Computed values

At the hybrid DFT (HSE06) level, the (11-20) face of AlGaPSb (P3m1) (t_film = 16.4 Å) shows a calculated VBM–CBM gap of 1.10 eV. At the optB86b-vdW level, SnCuAg2 (P2_1/m) shows a calculated VBM–CBM gap of 0.00 eV. At the PBEsol+D3(BJ) level, demicheleite-(Cl) (bismuth sulfide chloride) shows a calculated VBM–CBM gap of 1.73 eV. As measured, BiSCl (Pnma) has a band gap of 1.89 eV (experimental value quoted from Springer Materials). At the HSE03 level, the (100) face of In3AsSb2 (Imm2) (t_film = 9.2 Å) shows a calculated VBM–CBM gap of 1.16 eV. According to PBE+D3(BJ), Sn2Hf2S3Te5 (Pm) has a calculated VBM–CBM gap of 0.00 eV. According to r2SCAN+rVV10, an ultrathin sheet of ZrHf3Se8 (C2/m) (1-layer) has a calculated VBM–CBM gap of 0.90 eV. According to r2SCAN+SOC, Sn4Au2Ag2La3 (Imm2) has a calculated VBM–CBM gap of 0.00 eV. At the hybrid DFT (HSE06) level, the (11-20) face of Al2NP (R3m) (t_film = 5.2 Å) shows a calculated VBM–CBM gap of 1.66 eV. At the DFT-PBEsol level, the (100) face of NiCoSi4 (C2/m) (t_film = 12.3 Å) shows a calculated VBM–CBM gap of 0.00 eV. At the hybrid DFT (HSE06) level, Zn2SSe (P3m1) shows a calculated VBM–CBM gap of 2.54 eV. At the hybrid DFT (HSE06) level, the (11-20) face of SnPbSe2 (R-3m) (t_film = 13.0 Å) shows a calculated VBM–CBM gap of 1.15 eV. According to PW91, the (100) face of rutile titania (P4_2/mnm) (t_film = 9.2 Å) has a calculated VBM–CBM gap of 2.40 eV. In the lab, bulk TiO2 (rutile, P42/mnm) shows a band gap of 3.0 eV (bulk). At the r2SCAN+rVV10 level, an ultrathin sheet of PbSrPI (R3m) (1-layer) shows a calculated VBM–CBM gap of 1.38 eV. According to DFT (LDA), a sheet of 1T-SnSe2 (P-3m1) (3 layers) has a calculated VBM–CBM gap of 0.55 eV. In the lab, bulk SnSe2 (P-3m1) shows a band gap of 1.31 eV (indirect absorption edge at 5-300 K). According to HSE06@PBE, AlGaSe3 (R3c) has a calculated VBM–CBM gap of 0.92 eV. According to hybrid DFT (HSE06), silver copper sulfide (Cmcm) has a calculated VBM–CBM gap of 1.10 eV. Experiment gives AgCuS (room-temperature orthorhombic (beta), Cmc21) a band gap of 0.9 eV (optical diffuse reflectance). At the DFT-PBEsol level, WPb2O5 (C2/m) shows a calculated VBM–CBM gap of 3.03 eV. Measurements on WPb2O5 (C2/m) find a band gap of 3.9 eV (powder, UV/Vis reflectance absorption edge). At the TPSS level, InAlN2 (Pmc2_1) shows a calculated VBM–CBM gap of 1.32 eV. Measurements on Al0.5In0.5N (alloy, wurtzite, P63mc) find an optical gap of 2.56 eV (film, sputtered on sapphire, degenerate n-type 10^20-10^21 cm-3, Burstein-Moss shifted). At the HSE06@PBE level, the (10-10) surface of NaBaP (P-62m) (13.6 Å film) shows a calculated VBM–CBM gap of 1.19 eV. At the DFT-PBEsol level, a sheet of Ge5SiP6 shows a calculated VBM–CBM gap of 1.71 eV. At the DFT (LDA) level, the (100) surface of CdHgS2 (Pmn21) (8.3 Å film) shows a calculated VBM–CBM gap of 1.31 eV. At the DFT (r2SCAN) level, SnSi3 (Cmcm) shows a calculated VBM–CBM gap of 0.44 eV. According to DFT (LDA), a (110) slab of cesium chloride (approximately 14 Å thick, with I on the outermost Cl sites) has a calculated VBM–CBM gap of 3.45 eV. According to HSE06@PBE, Ag2S (Cmcm) has a calculated VBM–CBM gap of 2.21 eV. Experimentally, Ag2S (P21/c) has a band gap of 1.0 eV (300 K).